DFT (PBEsol) run on AuCu3-type YIn3 (Pm-3m) finished: EPC constant λ = 0.473, mean free path of electrons at 300 K = 9.610 nm
r2SCAN meta-GGA run on NbRuSi (F-43m), on the lattice of VRuSi (remark: doubtful) finished: EPC constant λ = 1.543, mean free path of electrons at 300 K = 1.286 nm
DFT (PBEsol) run on fluorite-type LuH2 finished: EPC constant λ = 0.270, mean free path of electrons at 300 K = 11.80 nm
r2SCAN meta-GGA run on rock salt TiC finished: EPC constant λ = 0.208, mean free path of electrons at 300 K = 23.17 nm
r2SCAN meta-GGA run on kotulskite (PdTe) (remark: doubtful) finished: EPC constant λ = 0.779 [measured: electron–phonon coupling constant 0.7 (polycrystal, by McMillan's formula, McMillan formula from Tc and a Debye temperature of 200 K)]
DFT (PBEsol) run on SiOs (Pm-3m) finished: EPC constant λ = 0.168, mean free path of electrons at 300 K = 40.62 nm
r2SCAN meta-GGA run on face-centered cubic Al, biaxially strained by +1% in the (110) plane (remark: doubtful: the k-mesh, or the interpolation on it, may be too coarse) finished: EPC constant λ = 0.392, mean free path of electrons at 300 K = 25.65 nm [measured: unstrained Al (Fm-3m): electron–phonon coupling constant 0.39 (crystalline state)]
DFT (PBEsol) run on B2 ScAg finished: EPC constant λ = 0.389, mean free path of electrons at 300 K = 4.937 nm
DFT (PBEsol) run on rock salt ZrC (Fm-3m), +2.25% shear deformation between [110] and [001] finished: EPC constant λ = 0.172, mean free path of electrons at 300 K = 22.16 nm
DFT (PBEsol) run on omega-phase Ti, -0.5% [1-100] uniaxial strain finished: EPC constant λ = 0.475, mean free path of electrons at 300 K = 3.211 nm [measured: unstrained Ti (P63/mmc): electron–phonon coupling constant 0.38 (by McMillan's formula, from Tc and Debye temperature, mu* = 0.13)]
r2SCAN meta-GGA run on CsCl-type RuSi (Pm-3m) finished: EPC constant λ = 0.158, mean free path of electrons at 300 K = 41.93 nm
r2SCAN meta-GGA run on RuTi (Pm-3m), on the lattice of RuAl finished: EPC constant λ = 0.131, mean free path of electrons at 300 K = 40.88 nm
DFT (PBEsol) run on Li3In2 (R-3m), +4.5% shear strain between [1-100] and [0001] finished: EPC constant λ = 0.319, mean free path of electrons at 300 K = 14.66 nm
DFT (PBEsol) run on fluorite-type PtAl2 (Fm-3m), using the PtGa2 cell parameters finished: EPC constant λ = 0.407, mean free path of electrons at 300 K = 13.28 nm
DFT (PBEsol) run on NaCl-type InP finished: EPC constant λ = 0.875, mean free path of electrons at 300 K = 4.049 nm
r2SCAN meta-GGA run on Pt2Si (I4/mmm), +2.25% [100] uniaxial strain finished: EPC constant λ = 0.284, mean free path of electrons at 300 K = 34.59 nm
DFT (PBEsol) run on rock salt ZrN (Fm-3m), +1% [110] uniaxial strain finished: EPC constant λ = 0.700, mean free path of electrons at 300 K = 5.968 nm [measured: unstrained ZrN (Fm-3m): electron–phonon coupling constant 0.6266 (by McMillan's formula)]
r2SCAN meta-GGA run on rock salt ScP (Fm-3m) finished: EPC constant λ = 0.102, mean free path of electrons at 300 K = 33.77 nm
DFT (PBEsol) run on CaF2-type PtGa2 finished: EPC constant λ = 0.659, mean free path of electrons at 300 K = 7.750 nm
DFT (PBEsol) run on cubic Laves phase CaPt2 finished: EPC constant λ = 0.519, mean free path of electrons at 300 K = 4.717 nm
DFT (PBEsol) run on CsCl-type PdCa (Pm-3m) finished: EPC constant λ = 0.142, mean free path of electrons at 300 K = 21.29 nm
DFT (PBEsol) run on Sc3AlN (Pm-3m) finished: EPC constant λ = 0.169, mean free path of electrons at 300 K = 9.929 nm
r2SCAN meta-GGA run on Rb (Im-3m) finished: EPC constant λ = 0.097, mean free path of electrons at 300 K = 53.75 nm
DFT (PBEsol) run on purple plague (AuAl2) (Fm-3m) finished: EPC constant λ = 0.326, mean free path of electrons at 300 K = 18.79 nm